Relaxed structures from a DFT study of Fe on Si's site in SiC (F-43m)

They can include metastable forms, forms that only their symmetry keeps from distorting, and reference structures, such as a clean host or a free molecule. Many lattices were held, and may come from another functional.

A supercell with the defect (32 C, 1 Fe and 31 Si atoms, charge +2, net moment 2 μB), relaxed in r2SCAN:
64
Lattice="0 8.7081 0 -8.7081 0 0 0 0 8.7081" pbc="T T T"
Si -4.354 0 0.001
Fe 0 -0.001 0.001
Si -2.193 2.193 0.037
Si -4.354 4.354 0.001
Si 0 4.354 0.001
Si -6.515 6.515 0.037
C -7.62 1.087 1.088
C -3.272 1.09 1.091
C -5.447 3.261 1.092
C -1.09 3.272 1.091
C -7.618 5.435 1.091
C -3.261 5.446 1.092
C -5.436 7.618 1.091
C -1.088 7.62 1.089
Si -2.193 0.036 2.194
Si -4.358 2.181 2.181
Si -0.036 2.193 2.194
Si -6.527 4.35 2.181
Si -2.181 4.357 2.181
Si -8.672 6.515 2.194
Si -4.351 6.527 2.181
Si -6.515 8.671 2.194
C -5.447 1.091 3.262
C -1.09 1.09 3.273
C -7.617 3.261 3.262
C -3.266 3.266 3.267
C -5.442 5.442 3.267
C -1.091 5.446 3.262
C -7.618 7.618 3.273
C -3.261 7.617 3.262
Si -4.354 0 4.355
Si 0 0 4.355
Si -6.527 2.181 4.351
Si -2.181 2.181 4.358
Si -4.354 4.354 4.355
Si 0 4.354 4.355
Si -6.527 6.527 4.358
Si -2.181 6.527 4.351
C -7.618 1.09 5.436
C -3.261 1.091 5.447
C -5.442 3.266 5.443
C -1.091 3.261 5.447
C -7.617 5.446 5.447
C -3.266 5.442 5.443
C -5.447 7.617 5.447
C -1.09 7.618 5.436
Si -6.515 0.036 6.516
Si -8.672 2.193 6.516
Si -4.351 2.181 6.528
Si -6.527 4.357 6.528
Si -2.181 4.35 6.528
Si -4.358 6.527 6.528
Si -0.036 6.515 6.516
Si -2.193 8.671 6.516
C -5.436 1.09 7.619
C -1.088 1.087 7.621
C -7.618 3.272 7.619
C -3.261 3.261 7.618
C -5.447 5.446 7.618
C -1.09 5.435 7.619
C -7.62 7.62 7.621
C -3.272 7.618 7.619
Si -6.515 2.193 8.672
Si -2.193 6.515 8.672

A supercell with the defect (108 C, 1 Fe and 107 Si atoms, charge +2, net moment 2 μB), relaxed in r2SCAN:
216
Lattice="0 13.0622 0 -13.0622 0 0 0 0 13.0622" pbc="T T T"
Si -8.697 0 0
Si -4.365 0 0
Si -6.531 2.179 0
Si -2.196 2.195 0.036
Si -4.358 4.358 0.007
Si 0 4.365 0
Si -10.883 6.531 0
Si -6.531 6.531 0.002
Si -2.179 6.531 0
Si -8.704 8.705 0.007
Si 0 8.697 0
Si -10.867 10.867 0.036
Si -6.531 10.884 0
C -11.972 1.09 1.094
C -7.62 1.088 1.088
C -3.274 1.091 1.091
C -9.802 3.26 1.09
C -5.445 3.266 1.089
C -1.091 3.273 1.091
C -11.974 5.443 1.088
C -7.621 5.441 1.089
C -3.266 5.444 1.089
C -9.796 7.618 1.089
C -5.44 7.622 1.089
C -1.088 7.619 1.088
C -11.971 9.789 1.091
C -7.618 9.796 1.089
C -3.259 9.803 1.089
C -9.789 11.971 1.091
C -5.443 11.974 1.088
C -1.086 11.976 1.086
Si -6.531 0 2.179
Si -2.194 0.037 2.194
Si -8.704 2.176 2.175
Si -4.366 2.186 2.186
Si -0.036 2.195 2.196
Si -10.886 4.358 2.175
Si -6.533 4.356 2.179
Si -2.186 4.366 2.186
Si -8.706 6.529 2.179
Si -4.356 6.533 2.179
Si 0 6.531 2.179
Si -10.877 8.696 2.186
Si -6.529 8.707 2.179
Si -2.175 8.705 2.175
Si -13.026 10.868 2.194
Si -8.696 10.877 2.186
Si -4.357 10.887 2.175
Si -10.867 13.026 2.196
C -9.801 1.09 3.261
C -5.444 1.088 3.266
C -1.091 1.091 3.274
C -11.972 3.261 3.261
C -7.622 3.264 3.264
C -3.267 3.267 3.267
C -9.798 5.44 3.264
C -5.443 5.443 3.265
C -1.089 5.444 3.266
C -11.974 7.618 3.266
C -7.619 7.619 3.265
C -3.264 7.622 3.264
C -9.796 9.795 3.267
C -5.44 9.798 3.264
C -1.089 9.803 3.259
C -11.971 11.971 3.274
C -7.618 11.973 3.266
C -3.259 11.973 3.259
Si -4.357 0.006 4.357
Si 0 0 4.365
Si -10.886 2.176 4.359
Si -6.532 2.179 4.356
Si -2.186 2.186 4.366
Si -8.708 4.354 4.354
Si -4.357 4.358 4.357
Si -0.007 4.358 4.358
Si -10.883 6.53 4.356
Si -6.531 6.531 4.355
Si -2.179 6.533 4.356
Si -13.056 8.705 4.357
Si -8.704 8.705 4.357
Si -4.354 8.708 4.354
Si -10.877 10.876 4.366
Si -6.529 10.883 4.356
Si -2.175 10.887 4.357
Si -8.704 13.055 4.358
C -11.974 1.088 5.443
C -7.621 1.089 5.441
C -3.266 1.088 5.444
C -9.798 3.264 5.441
C -5.443 3.266 5.443
C -1.089 3.266 5.445
C -11.973 5.441 5.441
C -7.62 5.442 5.442
C -3.265 5.443 5.443
C -9.797 7.619 5.443
C -5.442 7.62 5.442
C -1.089 7.622 5.44
C -11.974 9.796 5.444
C -7.619 9.797 5.443
C -3.264 9.798 5.44
C -9.796 11.973 5.444
C -5.44 11.974 5.44
C -1.088 11.974 5.443
Si -10.883 0 6.531
Si -2.179 0 6.531
Si -8.707 2.179 6.53
Si -4.356 2.179 6.532
Si 0 2.179 6.531
Si -10.883 4.356 6.53
Si -6.531 4.355 6.531
Si -2.179 4.356 6.533
Si -8.707 6.531 6.531
Si -4.355 6.531 6.531
Si -0.002 6.531 6.531
Si -10.883 8.707 6.532
Si -6.531 8.707 6.531
Si -2.179 8.707 6.529
Si -8.706 10.883 6.533
Si -4.356 10.883 6.529
Si 0 10.884 6.531
Si -6.531 13.061 6.531
C -9.796 1.089 7.618
C -5.441 1.089 7.621
C -1.088 1.088 7.62
C -11.974 3.266 7.618
C -7.619 3.265 7.619
C -3.264 3.264 7.622
C -9.797 5.443 7.619
C -5.442 5.442 7.62
C -1.089 5.441 7.621
C -11.973 7.621 7.621
C -7.62 7.62 7.62
C -3.265 7.619 7.619
C -9.798 9.798 7.622
C -5.443 9.797 7.619
C -1.089 9.796 7.618
C -11.974 11.974 7.62
C -7.621 11.974 7.621
C -3.266 11.973 7.618
Si -8.705 0.006 8.705
Si 0 0 8.697
Si -10.877 2.185 8.697
Si -6.53 2.179 8.707
Si -2.175 2.176 8.704
Si -13.056 4.358 8.705
Si -8.705 4.357 8.705
Si -4.354 4.354 8.708
Si -10.883 6.532 8.707
Si -6.531 6.531 8.707
Si -2.179 6.529 8.706
Si -8.708 8.708 8.708
Si -4.357 8.705 8.704
Si -0.007 8.705 8.704
Si -10.886 10.887 8.704
Si -6.533 10.883 8.706
Si -2.186 10.877 8.696
Si -4.358 13.055 8.704
C -11.972 1.09 9.79
C -7.618 1.089 9.796
C -3.261 1.09 9.801
C -9.796 3.266 9.796
C -5.441 3.264 9.798
C -1.09 3.26 9.802
C -11.974 5.444 9.796
C -7.619 5.443 9.797
C -3.264 5.44 9.798
C -9.798 7.622 9.798
C -5.443 7.619 9.797
C -1.089 7.618 9.796
C -11.972 9.801 9.801
C -7.622 9.798 9.798
C -3.267 9.795 9.796
C -9.802 11.972 9.802
C -5.444 11.973 9.796
C -1.091 11.971 9.789
Si -10.867 0.034 10.867
Si -6.531 0 10.883
Si -13.028 2.195 10.867
Si -8.697 2.185 10.877
Si -4.359 2.176 10.886
Si -10.877 4.366 10.877
Si -6.53 4.356 10.883
Si -2.175 4.358 10.886
Si -8.707 6.532 10.883
Si -4.356 6.53 10.883
Si 0 6.531 10.883
Si -10.886 8.704 10.886
Si -6.532 8.707 10.883
Si -2.186 8.696 10.877
Si -8.704 10.887 10.886
Si -4.366 10.876 10.877
Si -0.036 10.867 10.867
Si -2.196 13.026 10.867
C -9.79 1.09 11.972
C -5.443 1.088 11.974
C -1.094 1.09 11.972
C -11.972 3.272 11.972
C -7.618 3.266 11.974
C -3.261 3.261 11.972
C -9.796 5.444 11.974
C -5.441 5.441 11.973
C -1.088 5.443 11.974
C -11.974 7.619 11.974
C -7.621 7.621 11.973
C -3.266 7.618 11.974
C -9.801 9.801 11.972
C -5.444 9.796 11.974
C -1.091 9.789 11.971
C -11.972 11.968 11.972
C -7.62 11.974 11.974
C -3.274 11.971 11.971
Si -10.867 2.195 13.028
Si -2.194 10.868 13.026
Fe -13.06 0.003 13.06
Si -8.705 4.358 13.056
Si -4.357 8.705 13.056

A supercell with the defect (32 C, 1 Fe and 31 Si atoms, charge +2, net moment 2 μB), relaxed in HSE06 with r2SCAN's correction to the forces for the k-mesh:
64
Lattice="0 8.6873 0 -8.6873 0 0 0 0 8.6873" pbc="T T T"
Si -2.19 2.192 0.037
Si -6.496 6.497 0.037
C -7.587 1.1 1.102
C -3.266 1.087 1.089
C -5.434 3.254 1.09
C -1.089 3.264 1.089
C -7.6 5.421 1.089
C -3.256 5.432 1.09
C -5.423 7.598 1.089
C -1.102 7.585 1.102
Si -2.19 0.039 2.19
Si -4.347 2.177 2.175
Si -0.037 2.192 2.19
Si -6.51 4.341 2.175
Si -2.175 4.348 2.175
Si -8.649 6.497 2.19
Si -4.339 6.512 2.175
Si -6.496 8.65 2.19
C -5.434 1.088 3.256
C -1.089 1.087 3.266
C -7.599 3.254 3.256
C -3.259 3.257 3.259
C -5.43 5.428 3.259
C -1.09 5.432 3.256
C -7.6 7.598 3.266
C -3.256 7.597 3.256
Si -8.686 0.001 4.343
Si -4.343 0.001 4.343
Si -6.51 2.177 4.339
Si -2.175 2.177 4.347
Si -8.686 4.345 4.343
Si -4.343 4.345 4.343
Si -6.51 6.512 4.347
Si -2.175 6.512 4.339
C -7.6 1.087 5.423
C -3.256 1.088 5.434
C -5.43 3.257 5.43
C -1.09 3.254 5.434
C -7.599 5.432 5.434
C -3.259 5.428 5.43
C -5.434 7.597 5.434
C -1.089 7.598 5.423
Si -6.496 0.039 6.496
Si -8.649 2.192 6.496
Si -4.339 2.177 6.51
Si -6.51 4.348 6.51
Si -2.175 4.341 6.51
Si -4.347 6.512 6.51
Si -0.037 6.497 6.496
Si -2.19 8.65 6.496
C -5.423 1.087 7.6
C -1.102 1.1 7.587
C -7.6 3.264 7.6
C -3.256 3.254 7.599
C -5.434 5.432 7.599
C -1.089 5.421 7.6
C -7.587 7.585 7.587
C -3.266 7.598 7.6
Si -6.496 2.192 8.649
Si -2.19 6.497 8.649
Fe -8.686 0.001 8.686
Si -4.343 0.001 8.686
Si -8.686 4.345 8.686
Si -4.343 4.345 8.686

A supercell with the defect (32 C, 1 Fe and 31 Si atoms, charge +2, net moment 2 μB), relaxed in PBEsol with r2SCAN's correction to the forces for the k-mesh:
64
Lattice="0 8.7165 0 -8.7165 0 0 0 0 8.7165" pbc="T T T"
Si -2.191 2.193 0.033
Si -6.524 6.526 0.033
C -7.645 1.071 1.073
C -3.276 1.089 1.091
C -5.454 3.262 1.092
C -1.091 3.275 1.091
C -7.627 5.44 1.091
C -3.264 5.452 1.092
C -5.442 7.625 1.091
C -1.073 7.643 1.073
Si -2.191 0.035 2.191
Si -4.36 2.184 2.182
Si -0.033 2.193 2.191
Si -6.533 4.356 2.182
Si -2.182 4.362 2.182
Si -8.681 6.526 2.191
Si -4.355 6.534 2.182
Si -6.524 8.683 2.191
C -5.454 1.091 3.264
C -1.091 1.089 3.276
C -7.626 3.262 3.264
C -3.27 3.268 3.27
C -5.448 5.446 3.27
C -1.092 5.452 3.264
C -7.627 7.625 3.276
C -3.264 7.624 3.264
Si -8.716 0.001 4.357
Si -4.357 0.001 4.357
Si -6.533 2.184 4.355
Si -2.182 2.184 4.36
Si -8.716 4.359 4.357
Si -4.357 4.359 4.357
Si -6.533 6.534 4.36
Si -2.182 6.534 4.355
C -7.627 1.089 5.442
C -5.448 3.268 5.448
C -3.27 5.446 5.448
C -1.091 7.625 5.442
C -3.264 1.091 5.454
C -1.092 3.262 5.454
C -7.626 5.452 5.454
C -5.454 7.624 5.454
Si -6.524 0.035 6.524
Si -8.681 2.193 6.524
Si -4.355 2.184 6.533
Si -6.533 4.362 6.533
Si -2.182 4.356 6.533
Si -4.36 6.534 6.533
Si -0.033 6.526 6.524
Si -2.191 8.683 6.524
C -5.442 1.089 7.627
C -1.073 1.071 7.645
C -7.627 3.275 7.627
C -3.264 3.262 7.626
C -1.091 5.44 7.627
C -5.454 5.452 7.626
C -7.645 7.643 7.645
C -3.276 7.625 7.627
Fe -8.716 0.001 8.716
Si -4.357 0.001 8.716
Si -6.524 2.193 8.681
Si -8.716 4.359 8.716
Si -4.357 4.359 8.716
Si -2.191 6.526 8.681
